Computed values

DFT (LDA) predicts that the (110) TaPd surface (P4/mmm, #123) (5.9 Å thick layer) has an electronic DOS in a window of about ±0.2 eV centered on the Fermi energy of 0.775 states/eV per atom.

DFT-r2SCAN gives a Zn atom occupying a Rh lattice site (Zn$_{Rh}$) in WRh$_{3}$ (P6$_{3}$/mmc, #194) (1 of 18 replaced) a unit-cell parameter a of 5.474 angstrom, a cell length c of 4.357 angstrom, a mean dopant-site bond length (CN = 12) of 2.715 angstrom and a relative change in mean atomic volume of 0.066 %.

mBEEF gives the (010) La$_{2}$CoAg surface (P2$_{1}$/m, #11) (11.1 Å thick layer) a computed bandgap of 0.00 eV.

optB86b-vdW predicts that a Re atom occupying an In lattice site (Re$_{In}$) in delafossite copper indium oxide (R$\bar{3}$m, #166) (1 of 7 replaced) (remark: doubtful: the moment doesn't fit the electron count, so bands are partly filled on this k-mesh) has a M$_{tot}$ per cell of 2.604 μB and a maximum local spin moment of 2.183 μB.

DFT (LDA) predicts that the (100) CsAlH$_{2}$ surface (Cmcm, #63) (14.8 Å thick layer) has a conduction band minimum below the vacuum level of 2.35 eV.

PET-MAD-S 1.6 (machine-learned potential) gives Cu$_{2}$GaBSe$_{3}$S (Pm, #6) a B$_{0}$ of 76 GPa.

r²SCAN+D3(BJ)-ATM predicts that NaAlSe$_{2}$ (I4/mcm, #140) has a cell volume per atom of 22.6 Å^3/atom. In experiments on NaAlSe2 (C2/c), the volume is 24.88 Å³/atom (diffraction).

DFT-HSE06 gives a neutral interstitial B atom (B$_{i}$) in Hf$_{2}$CrN$_{3}$ (Immm, #71) (simulation box of 30 atoms) an electronic DOS in a window of about ±0.4 eV centered on the Fermi energy of 0.207 states/eV per atom, a spin polarisation near the Fermi level of -11.15 %, a M$_{tot}$ per cell of 12.5 μB and a maximum local spin moment of 3.011 μB.

OFR2 gives a (110)-oriented film of Au$_{3}$In$_{3}$Sn$_{2}$ (~10 Å thick ({110} of the parent tetragonal lattice), outermost In replaced by Sb) an electronic DOS in a window of about ±0.2 eV centered on the Fermi energy of 0.390 states/eV per atom.

DFT-r2SCAN predicts that the (100) BaAu$_{2}$InBi surface (I$\bar{4}$m2, #119) (9.4 Å thick layer) has a surface energy of 0.58 J/m2.

DFT-HSE06 gives Ti$_{2}$TaIr (P4/mmm, #123) a computed bandgap of 0.00 eV.

DFT-r2SCAN gives a Zn atom occupying an Al lattice site (Zn$_{Al}$) (site 3 of 4) in Al$_{2}$PAs (R3, #146) (1 of 16 replaced) a unit-cell parameter a of 9.667 angstrom, a cell length c of 11.84 angstrom, a mean dopant-site bond length (CN = 4) of 2.460 angstrom and a relative change in mean atomic volume of -0.440 %.

WC predicts that W substituting for Ta in TaNbMoP3 (P3m1) (1 in 4) has an electronic DOS in a window of about ±0.4 eV centered on the Fermi energy of 0.379 states/eV per atom.

DFT-r2SCAN gives a neutral Te vacancy (site 2 of 2) in Zn5S2SeTe2 (Cm) (30-atom cell, from the pure elements) a formation energy E$_{f}$ of 3.02 eV.

DFT-r2SCAN predicts that PdPt2NiGe2 (P3m1) has a cell volume per atom of 15.1 Å^3/atom.

optPBE-vdW gives a Sn atom occupying a Zn lattice site (Sn$_{Zn}$) in Ag$_{3}$Zn$_{2}$Al$_{6}$ (R$\bar{3}$m, #166) (1 of 8 replaced) an electronic DOS in a window of about ±0.4 eV centered on the Fermi energy of 0.334 states/eV per atom.

SevenNet-0 (machine-learned potential) predicts that a neutral vacant O site (Va$_{O}$) in Ba$_{2}$CuO$_{2}$F$_{2}$ (I4/mmm, #139) (pure-element reservoirs, 35-atom supercell) has a formation energy E$_{f}$ of 1.91 eV.

r²SCAN+D3(BJ) predicts that a P atom occupying an O lattice site (P$_{O}$) (5-fold site) in BaO$_{3}$ (Aea2, #41) (doped with 16.7% phosphorus) (remark: doubtful) has a computed widest band gap in the vicinity of the Fermi level of 0.789 eV.

DFT-PBEsol gives the (010) surface of Ga3NAsSb (Cm) (5.7 Å film) a VBM depth below vacuum of 5.04 eV.

HSE12s predicts that the (110) Rb$_{2}$Co$_{2}$NiS$_{4}$ surface (Fmmm, #69) (7.3 Å thick layer) has a maximum local spin moment of 2.175 μB.

HISS predicts that Pt$_{2}$Ag$_{3}$ (I4/mmm, #139) has a computed bandgap of 0.00 eV.

DFT-r2SCAN predicts that the (010) Hf$_{2}$Zr$_{3}$Rh$_{3}$ surface (Immm, #71) (11.7 Å thick layer) has an electronic DOS in a window of about ±0.2 eV centered on the Fermi energy of 0.809 states/eV per atom.

r²SCAN+rVV10 predicts that a 2D sheet of TiVSnS$_{6}$ (R3, #146) (2-layer slab) has an electronic DOS in a window of about ±0.2 eV centered on the Fermi energy of 0.319 states/eV per atom.

EAM (force field) predicts that WFePt$_{2}$ (I4/mmm, #139) has a lowest ω$_{opt}$(Γ) (< 0 if imaginary) of 102.6 cm⁻¹.

HISS predicts that a (110)-oriented film of MgRuGa (about 14 Å thick, with aluminum in place of the outermost gallium) has an E$_{vac}$ − E$_{F}$ of 4.32 eV.

DFT-r2SCAN predicts that K substituting for Sr in SrMg6Ag2 (P4/mmm) (1 in 4) has a substitutional energy of 1.34 eV.

DFT-HSE06 predicts that a Cd atom occupying a Ga lattice site (Cd$_{Ga}$) (site 4 of 4) in Ga$_{7}$N$_{2}$P$_{5}$ (I$\bar{4}$m2, #119) (doped with 2.86% cadmium) has a computed widest band gap in the vicinity of the Fermi level of 0.876 eV and a computed electronic gap between occupied and empty levels of 0.000 eV.

DFT-PBEsol predicts that HfPd$_{2}$Au$_{6}$ (C2/m, #12) has a lowest ω$_{opt}$(Γ) (< 0 if imaginary) of 70.65 cm⁻¹.

DFT-r2SCAN gives Co$_{3}$NiCu$_{2}$ (Pm, #6) a polycrystalline longitudinal elastic wave velocity v$_{l}$ of 5.526 km s⁻¹, a polycrystalline transverse sound velocity of 2.775 km s⁻¹ and a θ$_{D}$ from the mean sound velocity of 416.3 K.

DFT-PBEsol gives La$_{2}$YSb$_{2}$ (P4/mbm, #127) a B$_{0}$ of 62 GPa.

vdW-DF-C09 predicts that a S atom occupying a F lattice site (S$_{F}$) in SrCuF$_{4}$ (I4/mcm, #140) (1 of 16 replaced) (remark: doubtful: it includes the strain energy of another functional's geometry) has a substitutional energy of 3.29 eV.

DFT-PBEsol gives B substituting for C (next to 3 Nb and 3 Zr) in ZrNb3C4 (R-3m) (1 in 16) a substitutional energy of 0.54 eV.